Computed values

Task: estimate the HSE06 result for MgCdZnSe3 (R3m) (on the lattice of MgCdZnS3).
Answer: computed minimum direct band gap 2.551 eV

Q: What does r2SCAN give for NbS (niobium(II) sulfide) (P6_3/mmc, no. 194) (starting from the wurtzite structure)?
A: The ρλ product along [001] is 5.455 10⁻¹⁶ Ω m² and the ΔE relative to the NiAs-type structure is 472.2 meV atom⁻¹.

In experiments on WO3 (P21/c), the band gap is 2.8 eV (n-type).
Q: What does r2SCAN give for WO3 (tungstia) (P4/nmm, no. 129) (shear strain of +3% between the [001] and [110] directions)?
A: The computed energy gap is 0.94 eV.

Experimentally, AgCNS (C2/c) has a band gap of 3.4 eV (powder, nanostructure, diffuse reflectance).
Q: What does r2SCAN give for AgCNS (C2/c, no. 15) (shear strain of +3% between the [010] and [100] directions) (remark: doubtful: it relaxed to a cell whose proportions differ from the given one's by over 8%)?
A: The computed energy gap is 2.70 eV.

Task: estimate the PBEsol result for NbWV2Ge2 (P4mm) (remark: without LO-TO splitting).
Answer: highest-frequency Γ mode without LO–TO splitting 325 cm⁻¹

Task: estimate the PET-OMat-S (machine-learned potential) result for Ni4ScMg (F-43m, no. 216).
Answer: volume 13.3 Å3/atom

Task: estimate the r2SCAN result for Co3Ag2Cu (C2/m).
Answer: magnetic moment per atom 0.90 μB per atom

Task: estimate the r2SCAN result for ZnYAlCa (P4mm, no. 99).
Answer: (ρλ)_ab 16.12 10⁻¹⁶ Ω m² and ρλ product along [001] 25.33 10⁻¹⁶ Ω m²

Task: estimate the optB88-vdW result for Sn3Rh4Nb4Sb (P-43m, no. 215).
Answer: volume 19.9 Å3/atom

Task: estimate the HSE06+D3(BJ) result for Zr2HfS2Se4 (P3m1, no. 156) (at 6 gigapascals).
Answer: computed minimum direct band gap 1.319 eV

Task: estimate the r2SCAN result for Ir3Nb (Pm-3m, no. 221) (uniaxial ε_[111] = +3%, ε⊥ = 0).
Answer: lowest q = 0 optical phonon frequency ν_opt (minus sign if imaginary) 111.9 cm⁻¹

Task: estimate the HSE06 result for Al2Fe2La2C (C2/m, no. 12) (+1.6% biaxial strain in (001), no Poisson relaxation).
Answer: computed energy gap 0.00 eV